Simulation summary

InTi2Hf3 (#65), under an applied pressure of 6 GPa by DFT-HSE06 -> cell volume per atom 20 Å³ per atom
BeSe (#136) by DFT-r2SCAN -> density 4.045 g/cc, avg. NN distance rNN 2.215 Å, a-axis lattice constant 6.274 Å, c-axis lattice parameter 3.670 Å, Se-site bond length averaged over the 4 nearest neighbours 2.239 Å [observed: BeSe (sphalerite, F-43m): density 4.315 g/cm³]
CuSn2 (Pnnm), on the lattice of AuSn2 by HISS+SOC -> calculated Eg 0.0 eV
Y3Sc2InN6 (P4/mmm) by HLE17 -> mh* (harmonic average over directions) 0.442 m_e
HfMoWC2 (R3m) by DFT-r2SCAN (remark: doubtful: two programs disagree under PBEsol) -> c-axis lattice parameter 21.96 Å
AuZr3 (#123) by MS-PBEl -> density of electronic states g(E) within roughly 0.2 eV on either side of the Fermi level 0.751 states/eV per atom, mean Fermi velocity ⟨vF⟩ 2.956 10⁵ m/s
RbCsGeBr4 (#107), +2% (110) biaxial strain by evGW0@r2SCAN -> calculated smallest direct gap 2.480 eV
delafossite InAgO2, [1-100] axis strained uniaxially by -2.4% by DFT (LDA) (remark: without LO-TO splitting) -> highest-frequency Γ mode without LO–TO splitting 630 1/cm [observed: unstrained InAgO2 (3-layer polytype, R-3m): highest zone-centre phonon 614 cm⁻¹ (powder, Raman)]